Computed values

compound & space group & case & theory & remark & result & experimental value \\
\hline
orthorhombic PZT 50/50 & Pmm2, #25 & +1.5% biaxial strain in the (010) plane & MACE-MPA-0 (machine-learned potential) & doubtful: it relaxed to a cell whose proportions differ from the given one's by over 8% & strain-induced change in total energy 2.292 meV atom⁻¹; avg. in-plane stress (+ = tension) 1.600 GPa & - \\
TaNbN2 & P-6m2 & - & PET-OMat-S (machine-learned potential) & - & energy relative to the Pmm2 ordering 1.437 meV atom⁻¹ & - \\
AuAg3In & R3m & -3% biaxial strain in the (0001) plane & DFT (LDA) & - & D(E) averaged from about 0.2 eV below to about 0.2 eV above E$_F$ 0.263 states/eV per atom & - \\
TiW & Cmmm & - & DFT-PBE & - & E$_f$ -0.01 eV per atom & - \\
rhombohedral Sc$_3$GaO$_6$ & R3, #146 & on the lattice of In3GaO6 & DFT-PBEsol & - & computed band gap 3.93 eV & - \\
antimony telluride & - & sheet & DFT-PBE & - & computed band gap 0.65 eV & - \\
rhombohedral GeSi$_6$C$_6$Sn & R3m, #160 & -2% uniaxial strain along [11-20] & DFT-PBE & - & atomic volume 12.3 Å3/atom & - \\
tetragonal Fe$_3$Co$_2$Ni$_7$ & P$\bar{4}$m2, #115 & - & MEAM (force field) & - & lowest zone-centre optic mode frequency (negative when imaginary) 103.8 cm⁻¹ & - \\
monoclinic Ga$_2$BiAlO$_6$ & Cm, #8 & - & DFT-r2SCAN & - & atomic volume 11.9 Å3/atom & - \\
cubic FePb$_2$TaO$_6$ & Fm$\bar{3}$m, #225 & - & DFT-PBEsol & not the ground state; without LO-TO splitting & maximum zone-center phonon frequency (no LO-TO splitting) 808 cm⁻¹ & - \\
hexagonal Ti$_6$ZnSn & P$\bar{6}$m2, #187 & -0.5% biaxial strain in the (11-20) plane & DFT-HSE06 & - & computed band gap 0.00 eV & - \\
tetragonal copper & I4/mmm, #139 & - & DFT-r2SCAN & doubtful: it includes the strain energy of another functional's geometry & E − E$_{bcc}$ -1.18 meV atom⁻¹ & - \\
monoclinic GeSi$_3$O$_8$ & C2, #5 & -0.5% uniaxial strain along [010] & HSE06@PBE & - & computed min. direct gap 6.743 eV & - \\
trigonal HgZn$_3$Se$_4$ & P3m1, #156 & - & PBE+D3 & - & E$_f$ -0.56 eV per atom & - \\
tetragonal Co$_2$HfGa$_2$ & I4/mmm, #139 & - & TPSS & - & D(E) averaged from about 0.2 eV below to about 0.2 eV above E$_F$ 0.490 states/eV per atom & - \\
Sb2O5 & P21/c & +1.6% biaxial strain in the (100) plane, other dimensions held & DFT-PBEsol & doubtful: this method may have relaxed the cell to another structure than the given one & directionally averaged hole effective mass (harmonic mean) 0.978 m_e & - \\
orthorhombic W$_5$HfSi$_9$ & Fmm2, #42 & - & PET-OMat-S (machine-learned potential) & - & E$_f$ -0.22 eV per atom & - \\
trigonal InGa$_3$Al$_2$As$_6$ & P3m1, #156 & -1% biaxial strain in the (11-20) plane & r2SCAN+rVV10 & - & computed band gap 0.67 eV & - \\
Ba1 Hf2 O6 Sr1 & P4/mmm, no. 123 & uniaxial [110] strain of -1% & RPBE & - & electron effective mass m* 0.50 m_e & - \\
β-tantalum & P4$_2$/mnm, #136 & -0.5% biaxial strain in the (001) plane & DFT-PBE & - & (001) out-of-plane strain 0.500 % & - \\
monoclinic CuC$_5$N$_3$H$_4$S & P2$_1$, #4 & at 6 GPa & PBE+D3 & doubtful & electron effective mass m* 2.39 m_e & - \\
cubic gold & Fm$\bar{3}$m, #225 & - & RPBE & - & D(E) averaged from about 0.2 eV below to about 0.2 eV above E$_F$ 0.291 states/eV per atom; average Fermi velocity 13.54 10⁵ m/s & - \\
Ag3Zn3Ga2 & Pmm2 & - & r2SCAN+SOC & - & D(E) averaged from about 0.2 eV below to about 0.2 eV above E$_F$ 0.204 states/eV per atom & - \\
baddeleyite-type titanium dioxide & - & - & DFT-HSE06 & - & computed min. direct gap 3.873 eV & TiO2 (anatase, I41/amd): smallest direct gap 3.98 eV (experiment quoted from earlier work) \\
wurtzite CdTe & P63mc & started as wurtzite & MACE-MPA-0 (machine-learned potential) & - & atomic volume 36.9 Å3/atom & CdTe (F-43m): volume 34.01 Å³/atom (diffraction) \\
SnGe2SiO8 & P3 & - & SevenNet-l3i5 (machine-learned potential) & - & atomic volume 19.0 Å3/atom & - \\
FeRhPtAl & Pmmm & at 4.5 GPa & DFT (LDA) & - & net magnetic moment μ 0.90 μ_B/atom & - \\
Ni3Cu2Al5 & P4/mmm & +3% uniaxial strain along [110] & DFT (LDA) & doubtful: the k-mesh, or the interpolation on it, may be too coarse & D(E) averaged from about 0.2 eV below to about 0.2 eV above E$_F$ 0.268 states/eV per atom & - \\
orthorhombic PbSiGe$_2$ & Ima2, #46 & Ima2 order & PET-OMAD-S (machine-learned potential) & - & energy relative to the P$\bar{4}$m2 ordering 12.20 meV atom⁻¹ & - \\
tetragonal strontium stannate & - & -1.5% biaxial strain in the (100) plane & DFT-r2SCAN & doubtful & directionally averaged hole effective mass (harmonic mean) 1.727 m_e & - \\
tetragonal TiNbN$_2$ & P4/mmm, #123 & +1.5% shear strain between [110] and [001] & DFT-PBE & - & D(E) averaged from about 0.2 eV below to about 0.2 eV above E$_F$ 0.467 states/eV per atom; average Fermi velocity 7.607 10⁵ m/s & - \\
tetragonal VFeN$_2$ & P$\bar{4}$m2, #115 & -1% uniaxial strain along [100] & DFT-PBEsol & - & D(E) averaged from about 0.2 eV below to about 0.2 eV above E$_F$ 0.779 states/eV per atom; average Fermi velocity 2.239 10⁵ m/s; electron spin polarization in an energy window around E$_F$ -0.97 %; largest local magnetic moment (spin contribution) 0.294 Bohr magnetons; strain-induced change in total energy 0.572 meV atom⁻¹; uniaxial stress (+ tensile, − compressive) -1.638 GPa & - \\